DFT (PBEsol) predicts that BaPbTiNbO6 (space group I4/mmm) (at 4.5 GPa) has an electronic DOS in a window of about ±0.4 eV centered on the Fermi energy of 0.222 states/eV per atom.

DFT (r2SCAN) predicts that ordered MgSi₀.₂₅Ge₀.₇₅P₀.₅As₁.₅ (space group P1) (-0.75% [001] uniaxial strain) has an a-axis length of 6.851 Å, a b lattice parameter of 6.890 Å, a unit-cell parameter c of 8.275 Å, a ρ of 3.766 g/cc, an average nearest-neighbor distance of 2.400 Å and a smallest first-neighbour distance of arsenic of 2.359 Å.

rev-vdW-DF2 predicts that Mo₃SSe₅ (space group Cm) (-1.5% (001) biaxial strain) has a harmonic mean of the directional hole effective masses of 0.903 m_e, an E(ε) − E(0) of 3.946 meV/atom and a mean in-plane normal stress in the tension-positive convention of -2.024 GPa.

DFT (r2SCAN) gives FeNi₄Pt₄Ru (space group P4mm) (-0.75% (110) biaxial strain) an electronic DOS in a window of about ±0.2 eV centered on the Fermi energy of 0.971 states/eV per atom, a spin polarization near the Fermi level of -41.94 % and a maximum local spin moment of 3.102 μB.

DFT (LDA) gives Pb2CdSnTe4 (space group P-1) (remark: doubtful) an electronic DOS in a window of about ±0.4 eV centered on the Fermi energy of 0.198 states/eV per atom.

DFT (r2SCAN) predicts that Pt₂Sn₃ (space group R-3c) has an energy per atom referenced to the P63/mmc structure of 53.48 meV/atom.

BEEF-vdW gives CoGdPbSi₂ (space group Aem2) (under an applied pressure of 7.5 GPa) an electronic DOS in a window of about ±0.2 eV centered on the Fermi energy of 0.419 states/eV per atom, a spin polarization near the Fermi level of -9.70 % and a maximum local spin moment of 6.711 μB.

DFT (PBEsol) gives FeGaRu (space group P2₁/m) an electronic DOS in a window of about ±0.4 eV centered on the Fermi energy of 0.855 states/eV per atom, a spin polarization near the Fermi level of 12.54 %, a maximum local spin moment of 2.162 μB and an E − E(Amm2 ordering) of -47.06 meV/atom.

In experiments on C8H12O4 (P-1), the volume is 8.54 Å³/atom (298 K, diffraction). BEEF-vdW predicts that C₈H₁₂O₄ (space group P-1) has a volume per atom of 8.9 Å³/atom.

When unstrained Bi2O3 (α) is measured, the band gap is 2.85 eV (indirect). hybrid DFT (HSE06) predicts that epsilon-Bi₂O₃ (-2.4% (001) biaxial strain) has a calculated E_gap of 3.13 eV.

DFT (r2SCAN) gives Fe₅Sc₄Zr (space group P4/mmm) (under an applied pressure of 6 GPa) a net spin moment of 0.40 μB per atom.

r2SCAN+D3(BJ)-ATM gives Sn2SSe3 (space group C2/m) (C2/m order with 46% unlike pairs) a calculated E_gap of 1.82 eV.